LaAu3F12 (R-3c): calculated and measured properties

Volume
- calculated, r2SCAN: 16.62 Å³/atom
- lab: 16.44 Å³/atom (diffraction)